Simulation summary

hR24-WB3 (R-3m) | the Boltzmann equation for a metal (r2SCAN, scaled by Ziman's formula, with PBEsol's spin-orbit correction) | r2SCAN Ziman electron-phonon resistivity at 77 K, SOC-corrected where applicable 1.43 μΩ-cm
Cu₂HgSnSe₃S (Cm, no. 8) | r2SCAN+rVV10 (remark: without scattering by electrons) | κ_lat along the a axis at 300 K from the phonon Boltzmann equation in r2SCAN 1.65 W m-1 K-1 | κ_lat,b (300 K, BTE, r2SCAN) 1.58 W m-1 K-1 | lattice thermal conductivity along the c axis at 300 K (BTE, r2SCAN) 1.38 W m-1 K-1 | isotopically pure average lattice thermal conductivity at 300 K (r2SCAN, BTE) 1.50 W m-1 K-1 | LTC in the direction of easiest heat flow at 300 K from the phonon Boltzmann equation at the r2SCAN level 1.65 W m-1 K-1
Ca₃Zn₂P₄ (C2/m, no. 12) | r²SCAN | formation energy -1.02 eV/atom
MgB₄ (Pnma, no. 62) | r2SCAN+rVV10 | bulk modulus K 166 GPa
CaSe (F-43m) | a fit to the RPA's screening (on r2SCAN's bands) | screening wavenumber 1.12 Å⁻¹
PtTeO₄ (P4₂/m, no. 84) | HSE | calculated band gap Eg 2.35 eV
BeSnP₂ (I4̄2d, no. 122) | PBEsol, with the gap widened to HSE06's | ε∞ (scissor-corrected to the HSE06 gap) 9.6 | ε_static (Eg widened to the HSE06 value) 11.5
TiTaN (P3m1) | r²SCAN | mass per unit volume 10.52 g/cm^3 | signed distance to the hull of all other phases (positive above) 45 meV atom⁻¹ | atomization energy per atom 7.05 eV/atom | electronic density of states at the Fermi level N(EF) 0.26 per eV per atom
Cd2SnSiAs4 (I-4) | r²SCAN | r2SCAN λep at a hole doping of 0.05 h⁺/atom 0.329 | logarithmic average phonon frequency ω_log at 0.05 holes per atom in r2SCAN 12.9 meV | superconducting Tc from an anisotropic r2SCAN calculation at a hole concentration of 0.05 per atom 0.1 K | superconducting critical temperature Tc at a hole concentration of 0.05 per atom in r2SCAN 0.1 K
RbInW₂O₈ (P3̄m1, no. 164) | HSE | volume 19.5 A^3/atom; vs expt.: volume 18.70 Å³/atom (diffraction)
AlAsO₄ (P3₁21, no. 152) | r²SCAN | elastic shear modulus 27 GPa | Young's modulus E 65 GPa
defect chalcopyrite CdGa₂Te₄ | Boltzmann equation in r2SCAN+rVV10 | ratio of coherence conductivity κc to total lattice thermal conductivity κL at 300 K (BTE with the r2SCAN functional) 1.00 % | ratio of largest to smallest principal lattice thermal conductivity at 300 K from the phonon Boltzmann equation at the r²SCAN level 1.16 | lattice contribution to the thermal conductivity along the least conducting axis at 300 K, calculated by solving the BTE with the r²SCAN functional 3.32 W m-1 K-1 | average phonon linewidth-to-frequency ratio at 300 K from the Boltzmann transport equation with r2SCAN 1.00 % | r²SCAN+rVV10 κl,avg at T = 300 K 3.49 W m-1 K-1
CuAlP₂Se₆ (R3, no. 146) | vdW-DF-cx | mass per unit volume 4.77 g/cm^3 | signed distance to the hull of all other phases (positive above) -13 meV atom⁻¹
TlCu₂TaS₄ (Ama2, no. 40) | an optimally tuned hybrid (PBE-based) | short-range HFX fraction αSR (tuned) 25.5 % | spread of the Wannier function used for tuning 2.37 Å²
(102) YCuAs₂ surface (P4/nmm, no. 129) | r²SCAN | E_surf 0.90 J/m2
Sn₅Se₄ (P2₁/c, no. 14) | r2SCAN+rVV10 | total magnetic moment per atom 0.00 Bohr magnetons per atom